DFT results

crystal, symmetry, system, functional, remark, result, observed
Zr₄MoHfN₆, Pm, -, optB88-vdW, -, density of states N(E) averaged over approximately EF ± 0.4 eV 0.334 states/eV per atom, -
Cu₃IrTa₄, Pmmm, -, r²SCAN, -, density of states N(E) averaged over approximately EF ± 0.2 eV 0.736 states/eV per atom, -
MgLa2HfO6, R3, on the lattice of MgY2HfO6, GGA-PBEsol, -, average distance from each atom to its closest neighbor 2.080 Å; avg. NN distance at the La site (6 neighbors) 2.487 Å, -
Au, Fm-3m, +1.5% biaxial strain in the (111) plane, AM05, -, density of states N(E) averaged over approximately EF ± 0.2 eV 0.291 states/eV per atom; mean magnitude of the group velocity on the Fermi surface 13.24 10⁵ m/s, -
Zn5Ir6Al, Immm, -, PET-OMat-S (machine-learned potential), -, lowest optical-branch frequency at the BZ center (negative for an imaginary mode) 38.89 cm^-1, -
BaAg2O2, I41/amd, -, r²SCAN, -, mean atomic volume 18.5 Å3/atom, -
La3In4Ge2, C2/m, "+3% biaxial strain in the (001) plane, other dimensions held", r²SCAN, -, density of states N(E) averaged over approximately EF ± 0.2 eV 0.387 states/eV per atom; E_strained − E_unstrained 22.85 meV atom⁻¹; mean in-plane stress σ∥ (positive = tensile) 3.981 GPa, -
Z phase (CrNbN), -, -, MACE-MPA-0 (machine-learned potential), -, polycrystalline shear modulus in the Voigt-Reuss-Hill approximation 113.7 GPa; polycrystalline Young's modulus (Hill) 299.1 GPa; elastic stiffness constant C11 488.4 GPa; elastic stiffness constant C12 264.8 GPa; elastic stiffness constant C13 176.3 GPa; elastic stiffness constant C33 312.5 GPa, -
BiCr₂Te₆, P-31m, moments aligned ferromagnetically, GGA-PBEsol, -, lattice parameter a 7.098 Å; unit cell dimension c 5.646 Å; density ρ 7.270 g/cm^3; average distance from each atom to its closest neighbor 2.728 Å, -
AuKRbAs, P2₁/m, -, CAM-B3LYP, -, calculated band gap 3.91 eV, -
Ni₄Fe₃Co, P4/mmm, +4.5% shear deformation between [100] and [001], PET-OMat-S (machine-learned potential), -, E_strained − E_unstrained 8.600 meV atom⁻¹; shear component of the stress tensor 5.531 GPa, -
InNi₆Mn, P4/mmm, -, rSCAN, -, magnetic moment 0.80 μ_B/atom, -
Mn₂VZrHf₂Si₄, Cm, +1.6% axial strain in the [010] direction, r²SCAN, "doubtful: the average over energy may be far from the value at the Fermi level itself, and can even change the other way", density of states N(E) averaged over approximately EF ± 0.2 eV 0.627 states/eV per atom, -
enargite-type Cu₃PSe₄, -, -, HSE, doubtful: the result may owe much to the strain of another method's geometry, calculated band gap 1.13 eV, band gap 1.35 eV (optical band gap)
Ba2La2O5, P21/c, -, HSE, -, calculated lowest direct band-gap energy E_dir 5.358 eV; median optical transition energy 9.724 eV, -
B₂Al₂NP₃, P3m1, -1% axial strain in the [11-20] direction, AM05, -, density of states N(E) averaged over approximately EF ± 0.2 eV 0.096 states/eV per atom, -
NbTaCs₆Se₈, P-43m, -, HSE, -, strong optical absorption onset E_onset at 10 μm⁻¹ 3.229 eV; reflectivity at 589 nm 13.81 %; refractive index at a wavelength of 589 nm 2.183; absorption index k at 589 nm 0.000; refractive index at a wavelength of 193 nm 1.519; absorption index k at 193 nm 0.965, -
BiAgBa, P6₃/mmc, (11-20) in-plane biaxial strain of +3%, GGA-PBEsol, -, strain along the (11-20) plane normal -1.763 %, -
Mo₂SnSe₂Te₄, P3m1, -, rVV10, -, calculated band gap 0.00 eV, -
Ag₃C, P6₃22, -, DFT-LDA, -, formation energy per atom 0.99 eV/atom, -
TiSe₂, Pa-3, -, PBEsol+DMFT, -, maximum long-time d-shell magnetic moment in the paramagnetic phase 0.199 μ_B; largest instantaneous d-shell moment m_inst 1.488 μ_B; quasiparticle mass enhancement 1.242, -
C₂₆H₁₂Se₈, P-1, -, r2SCAN+D3(BJ), -, calculated band gap 1.74 eV, -
NiSr₂F₆, P-3m1, -, r²SCAN, doubtful, average electron effective mass 4.91 m0, -
Ni₂Pt₃Mn₂, Cm, -, MACE-MPA-0 (machine-learned potential), -, lowest optical-branch frequency at the BZ center (negative for an imaginary mode) 66.11 cm^-1, -